Calculated properties

Formula & Space group & System & Functional & Volume per atom [Å³/atom] & expt. \\
\hline
cubic SrCu₅ & F4̄3m & - & WC & 15 & SrCu5 (P6/mmm): volume 16.21 Å³/atom (diffraction) \\
scheelite strontium tungsten oxide & I4₁/a & +1.6% [110] uniaxial strain & DFT-r2SCAN & 15 & - \\
tetragonal Ba₂SeH₂ & I4/mmm & under biaxial strain of -0.5% in the (100) plane & DFT-r2SCAN & 24 & - \\
cubic Li₃Cu & Fm3̄m & - & DFT-r2SCAN & 15 & - \\
tetragonal Co₄Ni₃Pt₃Cu₂ & I4/mmm & - & r2SCAN+rVV10 & 12 & - \\
cubic ordered Hf₀.₂₅Zr₀.₇₅P & Pm3̄m & - & DFT-PBEsol & 18 & - \\
WC-type molybdenum monophosphide & - & - & DFT-PBEsol & 14 & volume 14.35 Å³/atom (diffraction) \\
tetragonal Y₄SeO₃F₄ & I4mm & - & DFT-PBEsol & 13 & - \\
cubic Ru₃Ga & Fm3̄m & - & DFT (LDA) & 13 & - \\
Ta2Nb2C3 & R3m & - & PET-MAD-S 1.6 (machine-learned potential) & 12 & - \\
trigonal Sr₃Ag₂Mg₂P₄ & P3̄m1 & - & OFR2 & 23 & - \\
monoclinic SnSi₄Ge₂C & Cm & - & BEEF-vdW & 20 & - \\
tetragonal Ag₅Al & P4/mmm & pressure: 3 GPa & DFT-HSE06 & 17 & - \\
tetragonal W₅NbAl₂ & P4̄m2 & - & PET-OMAD-S (machine-learned potential) & 15 & - \\
tetragonal ZrNbRe₂ & P4/mmm & - & DFT-PBEsol & 17 & - \\
SrRu2GeAs & I4mm & +3% biaxial strain in the (001) plane & HISS & 20 & - \\